Computed values

At the r²SCAN level, Ni$_4$KP$_2$ (R$\bar{3}$m) shows an atomic volume of 15.2 A^3/atom.
At the r²SCAN+rVV10 level, Mg4CdSe5 (R3m) shows an atomic volume of 26.5 A^3/atom.
At the r²SCAN level, SnPd$_2$As (P2$_1$/c) shows an atomic volume of 18.4 A^3/atom.
At the r²SCAN+U level, NaCeMo2O8 (I-4) shows an atomic volume of 13.6 A^3/atom.
At the r²SCAN+rVV10 level, CuMg$_2$Ba$_2$P$_3$ (P6$_3$/mmc) shows an atomic volume of 24.1 A^3/atom.
According to r²SCAN, Ca2GeSiN4 (I-42m) has an atomic volume of 13.1 A^3/atom.
According to r²SCAN, As2S5 (Fdd2) has an atomic volume of 30.3 A^3/atom.
At the r²SCANh level, rock salt strontia (Fm$\bar{3}$m) shows an atomic volume of 17.1 A^3/atom. Measurements on it find a volume of 17.18 Å³/atom (diffraction).
At the r²SCAN level, TiAl$_{10}$Ba$_3$O$_{20}$ (C2/m) shows an atomic volume of 12.4 A^3/atom.
At the r²SCAN level, Al$_3$CuRu$_2$ (P$\bar{3}$m1) shows an atomic volume of 13.1 A^3/atom.
According to r²SCAN+rVV10, PrLuO3 (Pnma) has an atomic volume of 14.4 A^3/atom.
According to r²SCAN, CuAu-type PtNi has an atomic volume of 13.1 A^3/atom.
According to r²SCAN, ScAgRb$_2$Br$_6$ (Fm$\bar{3}$m) has an atomic volume of 32.6 A^3/atom.
According to r²SCAN, Sm4PdO7 (P-1) has an atomic volume of 14.3 A^3/atom.
At the r²SCAN+rVV10 level, Ce6MgS12 (R-3) shows an atomic volume of 24.7 A^3/atom.
According to HSE06, Ge$_3$As$_2$P (C2/m) has an atomic volume of 25.3 A^3/atom.